Task: estimate the optB88-vdW result for InScPI [P4mm] (at 4.5 GPa).
Answer: density of states N(E) averaged over approximately E_F ± 0.2 eV 0.271 states/eV per atom and mean magnitude of the group velocity on the Fermi surface 3.819 10⁵ m/s

Experiment gives unstrained Ni (Fm-3m) an ordered moment of 0.62 μB (for Ni, neutron scattering).
Task: estimate the RPBE result for Ni (+1.6% uniaxial strain along [001]).
Answer: density of states N(E) averaged over approximately E_F ± 0.2 eV 1.675 states/eV per atom, mean magnitude of the group velocity on the Fermi surface 2.781 10⁵ m/s, spin polarisation of the electronic states near the Fermi level -80.40 % and max. atomic spin moment m_s 0.648 Bohr magnetons